{"compound": "2H-gallium arsenide", "system": "(10-10) face, 13.8 Å thick layer", "method": "PBEsol", "theoretical band-gap energy [eV]": 0.82, "experiment": "bulk GaAs (phase not stated): band gap 1.43 eV (near room temperature)"}
{"compound": "TaRu", "space_group": "#166", "system": "(11-20) face, 5.8 Å thick layer", "method": "LDA", "theoretical band-gap energy [eV]": 0.00}
{"compound": "α-quartz silica", "space_group": "#154", "system": "(0001) face, 10.9 Å thick layer", "method": "HSE06@PBE", "theoretical band-gap energy [eV]": 5.77, "experiment": "bulk SiO2 (α-quartz, P3121): band gap 8.9 eV"}
{"compound": "ordered Mg₀.₅Zn₀.₅O", "space_group": "#123", "system": "(110) face, 10.6 Å thick layer", "method": "PBE+D3(BJ)", "theoretical band-gap energy [eV]": 1.30, "experiment": "Mg0.5Zn0.5O (alloy, P63mc): band gap 4.5 eV (film)"}
{"compound": "Cd₂Mg₃ZnO₆", "space_group": "#1", "method": "HSE06@PBE", "theoretical band-gap energy [eV]": 2.82}
{"compound": "NbW₃S₄Se₄", "space_group": "#8", "method": "PBE", "theoretical band-gap energy [eV]": 0.00}
{"compound": "Be₂Zn₄TeS₂Se₃", "space_group": "#8", "method": "PBEsol", "theoretical band-gap energy [eV]": 1.37}
{"compound": "AgCuIn₂S₄", "space_group": "#82", "method": "HSE06", "theoretical band-gap energy [eV]": 1.24}
{"compound": "HgZnS2", "space_group": "P3m1", "system": "(11-20) surface, 4.0 Å film", "method": "HSE06@PBE", "theoretical band-gap energy [eV]": 3.15}
{"compound": "ZrSSe", "space_group": "#156", "method": "PBE+D3(BJ)", "theoretical band-gap energy [eV]": 0.42, "experiment": "ZrSSe (P-3m1): band gap 1.46 eV (single crystal, n-type, approximate)"}
{"compound": "rocksalt barium sulfide", "system": "(110) face, 9.1 Å thick layer", "method": "PBEsol+D3(BJ)", "theoretical band-gap energy [eV]": 2.03, "experiment": "bulk BaS (rock salt, Fm-3m): band gap 3.8 eV"}
{"compound": "M'-YTaO4", "space_group": "P2/c", "method": "HSE06", "theoretical band-gap energy [eV]": 5.60, "experiment": "optical gap 5.1 eV (at an unstated temperature, from absorption and luminescence, on a powder)"}